First-principles data

Q: What does DFT (LDA) give for rhombohedral K2TaNbO6 in R3m, no. 160 ((11-20) in-plane biaxial strain of -1.5%)?
A: The cell volume per atom is 12 A^3/atom.

Task: estimate the PBE+D3(BJ) result for α-Bi2SeO5 in Aem2, no. 39 ((001) in-plane biaxial strain of +0.8%).
Answer: cell volume per atom 16 A^3/atom
When unstrained Bi2SeO5 (Aem2) is measured, the volume is 15.91 Å³/atom (293 K, diffraction).

Q: What does SevenNet-l3i5 (machine-learned potential) give for triclinic YSc2In2N5 in P1, no. 1?
A: The cell volume per atom is 13 A^3/atom.

Q: What does DFT (r2SCAN) give for orthorhombic HfZrMo2Si2 in Pmc2_1, no. 26?
A: The cell volume per atom is 17 A^3/atom.

Task: estimate the MACE-MPA-0+D3(BJ) (machine-learned potential) result for Na2S in P63/mmc.
Answer: cell volume per atom 19 A^3/atom
In the lab, Na2S (Fm-3m) shows a volume of 23.39 Å³/atom (diffraction).

Task: estimate the SevenNet-l3i5 (machine-learned potential) result for tetragonal ZrTiO4 in I-4m2, no. 119 (uniaxial strain ε = +0.5% along [110]).
Answer: cell volume per atom 13 A^3/atom

Q: What does DFT-PBEsol give for trigonal In6As5N in P31m, no. 157 ((0001) in-plane biaxial strain of -1.2%)?
A: The cell volume per atom is 25 A^3/atom.

Q: What does MACE-MPA-0+D3(BJ) (machine-learned potential) give for In3GaSe4 in P3m1?
A: The cell volume per atom is 29 A^3/atom.

Task: estimate the vdW-DF result for orthorhombic AgCuIn in Imm2, no. 44 (P = 3 GPa).
Answer: cell volume per atom 18 A^3/atom

Task: estimate the MACE-MPA-0 (machine-learned potential) result for tetragonal LuGaO3 in I4/mcm, no. 140.
Answer: cell volume per atom 11 A^3/atom

Q: What does PET-MAD-S 1.6 (machine-learned potential) give for tetragonal Cs2HgO2 in I4/mmm, no. 139 ((001) in-plane biaxial strain of +2%)?
A: The cell volume per atom is 29 A^3/atom.
When unstrained Cs2HgO2 (I4/mmm) is measured, the volume is 27.46 Å³/atom (diffraction).

Task: estimate the DFT (r2SCAN) result for K3TaO8 in I-42m.
Answer: cell volume per atom 15 A^3/atom